AgAuCrO₄ (Pnma); PBE+U; largest spin moment on one atom 0.000 μB
LaAg₅ (P6/mmm); DFT-PBEsol; density 9.191 g/cm³; mean distance to the nearest neighbour 2.851 Å; lattice constant a 5.529 Å; lattice constant c 4.628 Å; mean distance from the La site to its 18 nearest neighbours 3.468 Å
PbSc₂HfO₆ (P4/mmm); mBJ; mean electron mass 0.47 m_e
Na₃OCl (Pm-3m), -2% biaxial strain in the (001) plane; MACE-MPA-0+D3(BJ) (machine-learned potential); energy relative to the unstrained cell 3.651 meV/atom; mean in-plane stress, positive in tension -1.681 GPa
L12 AlFe₃; DFT-PBEsol; lattice constant a 3.599 Å; density 6.929 g/cm³; mean distance to the nearest neighbour 2.545 Å; vs experiment: AlFe3 (Fm-3m): density 6.72 g/cm³
PbGeSiO₆ (P2); HSE06@PBE; calculated band gap 3.31 eV
InGaN₂ (P3m1); HSE06@PBE; calculated smallest direct gap 1.277 eV; vs experiment: In0.5Ga0.5N (alloy, wurtzite, P63mc): band gap 1.75 eV (film, 295 K, optical absorption)
Co3PtSi8 (Cmmm); DFT-PBEsol; calculated band gap 0.00 eV
YSc (P-6m2), -2.4% biaxial strain in the (0001) plane; PET-MAD-S 1.6 (machine-learned potential) (remark: without LO-TO splitting); top optical phonon 160 cm-1
D022 TaAl3 (I4/mmm), +1% uniaxial strain along [001]; DFT-PBE; lattice constant a 3.855 Å; lattice constant c 8.659 Å; density 6.758 g/cm³; mean distance to the nearest neighbour 2.726 Å; shortest distance from Al to its first shell of neighbours 2.726 Å; longest distance from Al to its first shell of neighbours 2.899 Å; vs experiment: unstrained TaAl3 (DO22, I4/mmm): a = 3.84, c = 8.56 Å; unstrained TaAl3 (I4/mmm): density 7.02 g/cm³ (298 K)
beta-molybdenum disilicide (P6₂22); PET-OMAD-S (machine-learned potential) (remark: without LO-TO splitting); top optical phonon 403 cm-1; vs experiment: MoSi2 (I4/mmm): highest zone-centre phonon 440 cm⁻¹ (Raman scattering)
Ca₃P₂As₄I₄ (P3m1); DFT-PBE; density of states within about 0.4 eV of the Fermi level 0.610 states/eV per atom
Zn2InAlO5 (P63/mmc), +1% biaxial strain in the (0001) plane; DFT-r2SCAN; lattice constant a 3.282 Å; lattice constant c 22.16 Å; density 5.666 g/cm³; mean distance to the nearest neighbour 1.948 Å; shortest distance from Al to its first shell of neighbours 1.869 Å; longest distance from Al to its first shell of neighbours 1.895 Å; vs experiment: unstrained Zn2InAlO5 ((1,2)-type, P63/mmc): a = 3.295, c = 22.56 Å
CaCu5-type GdCu₅, +2% uniaxial strain along [11-20]; DFT-PBEsol; lattice constant a 4.987 Å; lattice constant c 4.001 Å; density 9.034 g/cm³; mean distance to the nearest neighbour 2.531 Å; shortest distance from Cu to its first shell of neighbours 2.456 Å; longest distance from Cu to its first shell of neighbours 2.544 Å; vs experiment: unstrained GdCu5 (P6/mmm): a = 5.018, c = 4.117 Å (diffraction)
In2AlP2Sb (Imm2), -3% biaxial strain in the (001) plane; PBE0; calculated band gap 1.76 eV
Zr₄LiAlC₂ (P-6m2); DFT-PBEsol (remark: doubtful: it includes the strain energy of another functional's geometry); energy of formation -0.55 eV/atom